Sc$_{2}$InN$_{3}$ in No. 164, (10$\bar{1}$0) face, thickness t = 14.0 Å by r²SCAN => calculated band gap 0.5 eV
rocksalt NaF by AM05 => calculated band gap 6.1 eV; vs measured: band gap = 11.5 eV (approximate value)
YLuV$_{2}$O$_{8}$ in No. 82 by HSE => calculated band gap 4.1 eV
NbAsP, (100)-oriented film, ≈8-Å-thick layer with the outermost As substituted by Sb, indices in the ordered crystal's lattice basis by optB86b-vdW => calculated band gap 0.0 eV
LiZnN in No. 216 by HSE06@PBE => calculated band gap 1.7 eV; vs measured: band gap = 1.91 eV (at an unstated temperature)
BaSnS$_{2}$, (010)-oriented film, ca. 12 Å thick by DFT-LDA => calculated band gap 1.7 eV
WMo2 in Cmmm, (010) surface, 6.6 Å film by GGA-PBEsol => calculated band gap 0.0 eV
In$_{4}$Ga$_{2}$As$_{5}$P in No. 8 by DFT-LDA => calculated band gap 0.0 eV
BeZn$_{2}$S$_{2}$Se in No. 156, (11$\bar{2}$0) face, thickness t = 3.7 Å by HSE06@PBE => calculated band gap 4.3 eV
wurtzite MgTe in P63mc by HSE06@PBE => calculated band gap 3.3 eV; vs measured: band gap = 3.49 eV (β, wurtzite, direct)
InGaAsSb in R3m, (11-20) surface, 6.6 Å film by GGA-PBE => calculated band gap 0.2 eV
Si$_{2}$CN$_{4}$ in No. 41, (1 0 0) face, thickness t = 11.0 Å by HSE06@PBE => calculated band gap 5.1 eV
PbMgSSe in R3m by HSE06@PBE => calculated band gap 1.2 eV
SiGe$_{5}$C$_{6}$ in No. 157, (10$\bar{1}$0) face, thickness t = 9.5 Å by DFT-LDA => calculated band gap 0.4 eV
HfTi$_{3}$N$_{4}$ in No. 12 by r²SCAN => calculated band gap 0.0 eV
Al$_{2}$BAs$_{3}$ in No. 156, (11$\bar{2}$0) face, thickness t = 9.5 Å by HSE06@PBE => calculated band gap 1.1 eV